Simulation summary

DFT-r2SCAN run on VInO2 [R-3m] (remark: doubtful: the cells may be in different spin or electronic states, so their differences needn't come from the stated change; without LO-TO splitting) finished: top zone-centre optical mode = 502 cm^-1
DFT-PBEsol run on TlSbF4 [C2, monoclinic], (001) in-plane biaxial strain of +2%, no out-of-plane cell relaxation (remark: doubtful: it relaxed to a cell whose proportions differ from the given one's by over 8%; without LO-TO splitting) finished: top zone-centre optical mode = 485 cm^-1
MACE-MPA-0 (machine-learned potential) run on In4Al2P3Sb3 [P3m1, trigonal], -0.8% axial strain in the [11-20] direction (remark: without LO-TO splitting) finished: top zone-centre optical mode = 399 cm^-1
MACE-MPA-0 (machine-learned potential) run on Zr2CuAs4 [P-4m2, tetragonal], (001)-plane biaxial strain: -1.5% (remark: without LO-TO splitting) finished: top zone-centre optical mode = 222 cm^-1
DFT-r2SCAN run on Mg2ScSn [P4/mmm], at 4 GPa (remark: without LO-TO splitting) finished: top zone-centre optical mode = 300 cm^-1
SG4 run on Hf2ZrRh [P4/mmm, tetragonal] (remark: without LO-TO splitting) finished: top zone-centre optical mode = 188 cm^-1
vdW-DF-C09 run on SrPb2Bi [P4/mmm, tetragonal], (110)-plane biaxial strain: +1.6% (remark: doubtful: the differences between the cells may be largely numerical noise or rounding; without LO-TO splitting) finished: top zone-centre optical mode = 133 cm^-1
DFT-PBEsol run on BeGeN2 [I-42d] (remark: without LO-TO splitting) finished: top zone-centre optical mode = 772 cm^-1
DFT-PBEsol run on Cu2AuIn [P4/mmm] (remark: without LO-TO splitting) finished: top zone-centre optical mode = 192 cm^-1
DFT-PBEsol run on K2NaBi [P63/mmc], -2% biaxial strain in the (0001) plane (remark: without LO-TO splitting) finished: top zone-centre optical mode = 159 cm^-1
DFT-HSE06 run on Ti4RhPd [P4/mmm] (remark: without LO-TO splitting) finished: top zone-centre optical mode = 341 cm^-1
DFT-HSE06 run on calcium zirconium oxide [R-3, rhombohedral] (remark: without LO-TO splitting) finished: top zone-centre optical mode = 662 cm^-1
DFT-r2SCAN run on hafnium lead carbide MAX phase (remark: without LO-TO splitting) finished: top zone-centre optical mode = 584 cm^-1
DFT-PBEsol run on MgGa2GeN4 [I-42m, tetragonal] (remark: without LO-TO splitting) finished: top zone-centre optical mode = 708 cm^-1
PET-OMat-S (machine-learned potential) run on Sc2CH2 [P-3m1, trigonal], (0001)-plane biaxial strain: -0.5% (remark: without LO-TO splitting) finished: top zone-centre optical mode = 1136 cm^-1
DFT-HSE06 run on NbRu2Al [Fm-3m], -0.8% uniaxial strain along [001] (remark: without LO-TO splitting) finished: top zone-centre optical mode = 319 cm^-1
DFT-PBEsol run on CsRb2KF4 [Imm2, orthorhombic] (remark: without LO-TO splitting) finished: top zone-centre optical mode = 297 cm^-1
DFT-r2SCAN run on SbInSe2 [Cm, monoclinic] (remark: without LO-TO splitting) finished: top zone-centre optical mode = 181 cm^-1
r2SCAN+D3(BJ) run on 4H-tin(IV) sulfide, at p = 4 GPa (remark: without LO-TO splitting) finished: top zone-centre optical mode = 378 cm^-1; vs measured: SnS2 (P-3m1) at ambient pressure: highest zone-centre phonon 339 cm⁻¹ (single crystal, room-temperature far-infrared reflectivity)
vdW-DF2 run on TiS [P63/mmc], +3% shear strain between [11-20] and [1-100] (remark: without LO-TO splitting) finished: top zone-centre optical mode = 304 cm^-1
DFT-r2SCAN run on LaInTe2 [R3m, rhombohedral], -1% axial strain in the [11-20] direction (remark: without LO-TO splitting) finished: top zone-centre optical mode = 134 cm^-1
SevenNet-0 (machine-learned potential) run on TiTaNb6 [Amm2] (remark: without LO-TO splitting) finished: top zone-centre optical mode = 158 cm^-1
DFT-r2SCAN run on MgCoGe [P4/nmm, tetragonal], (001) in-plane biaxial strain of +1.5%, no out-of-plane cell relaxation (remark: without LO-TO splitting) finished: top zone-centre optical mode = 283 cm^-1
DFT-r2SCAN run on L12 VPt3, +2% axial strain in the [111] direction (remark: without LO-TO splitting) finished: top zone-centre optical mode = 187 cm^-1